DFT results

## InZnON (Pca2₁, No. 29)
r2SCAN+rVV10 results
mass density: 6.44 g/cc
formation energy with respect to competing phases: 33 meV per atom
E_coh: 3.87 eV atom⁻¹

## elpasolite Cs2NaYBr6 (Fm-3m)
r2SCAN+rVV10 results
mass density: 4.04 g/cc
formation energy with respect to competing phases: -11 meV per atom
E_coh: 3.70 eV atom⁻¹
expt.: Cs2NaYBr6 (Fm-3m): density 3.9 g/cm³ (Ce-doped)

## MgNi₄O₈ (magnesium nickel oxide) (R3̄m, No. 166)
DFT-r2SCAN results
magnetic moment: 0.00 μB per atom

## Ca₂InN (calcium indium nitride) (P6₃/mmc, No. 194)
DFT-r2SCAN results
shear modulus of elasticity: 18 GPa
Young's modulus (Y): 49 GPa

## intermetallic TiCuAl₂ (P4/mmm, No. 123)
DFT-r2SCAN results
formation energy per atom: -0.41 eV atom⁻¹

## intermetallic Mg₂AgGa₃ (Pmm2, No. 25)
DFT-r2SCAN results
mass density: 5.60 g/cc
formation energy with respect to competing phases: 37 meV per atom
E_coh: 2.59 eV atom⁻¹
D(E_F): 0.31 per eV per atom

## Mo (Im-3m), (310) surface, slab: large
DFT-r2SCAN results
ΔE_ads(OH) at the r²SCAN level: -1.71 eV

## Cs24Pr7LuO24 (Cm)
r2SCAN0 results
remark: 4f levels left out
calculated band gap: 4.16 eV

## CdHgAsBr (Pmma, No. 51)
r2SCAN+rVV10 results
formation energy per atom: -0.42 eV atom⁻¹

## sodium disilicate (Na₂Si₂O₅) (Pbcn, No. 60)
DFT-r2SCAN results
hole polaron migration barrier: 0.42 eV

## In2Te3 (Cc)
DFT-HSE06 results
calculated smallest direct gap: 1.30 eV
calculated band gap with SOC: 1.09 eV
expt.: In2Te3 (F-43m): smallest direct gap 1.14 eV (298 K); In2Te3 (sphalerite, high-temperature, F-43m): band gap 1.0 eV (298 K, approximate)

## Bi3Sb (R3m)
DFT-r2SCAN results
bulk modulus B: 30 GPa

## InGa4Sb5 (R3m)
r2SCAN+rVV10 results
formation energy per atom: -0.19 eV atom⁻¹

## LaMg4Cu2 (P42/mnm)
DFT-r2SCAN results
lowest formation energy of an A_B + B_A antisite defect pair: 0.62 eV

## Nb₂Te₂S (P2₁/m, No. 11)
DFT-r2SCAN results
V/N: 23.1 Å³ per atom

## HfCo₃B₂ (hafnium cobalt boride) (P6/mmm, No. 191)
r2SCAN+rVV10 results
V/N: 10.0 Å³ per atom
expt.: volume 10.27 Å³/atom (diffraction)

## lanthanum beryllate (La₂Be₂O₅) (C2/c, No. 15)
DFT-PBEsol results
mass density: 6.18 g/cc
formation energy with respect to competing phases: 11 meV per atom
expt.: density 6.061 g/cm³ (monoclinic, single crystal, X-ray density, X-ray diffraction)

## LiAg15Al16Se8S24 (P1), (112) surface
DFT-r2SCAN results
surface energy σ: 0.53 J/m2

## TlKGeTe₅ (I4/mcm, No. 140), neutral Te vacancy, at the Te-rich extreme
DFT-r2SCAN results
ΔE_f: 0.61 eV

## α-samarium molybdate
DFT-r2SCAN results
V/N: 14.0 Å³ per atom

## AlGaAsP (R3m, No. 160)
r2SCANh results
calculated smallest direct gap: 2.23 eV
calculated band gap with SOC: 2.11 eV
mass density: 3.92 g/cc
formation energy with respect to competing phases: 33 meV per atom

## potassium tellurite (K₂TeO₃) (P3̄, No. 147)
DFT-r2SCAN results
bulk modulus B: 27 GPa

## Gd₄SiS₃ (I4/mmm, No. 139)
DFT-r2SCAN results
mass density: 6.83 g/cc
formation energy with respect to competing phases: -17 meV per atom
E_coh: 5.66 eV atom⁻¹
D(E_F): 0.37 per eV per atom

## barium hexafluoroiridate(IV) (BaIrF₆) (R3̄, No. 148)
DFT-r2SCAN results
remark: the magnetic order is undecided
max. atomic moment: 0.51 μ_B
spontaneous magnetization: 0.10 T
E(lowest non-FM order) − E(FM): 0.0 meV per magnetic atom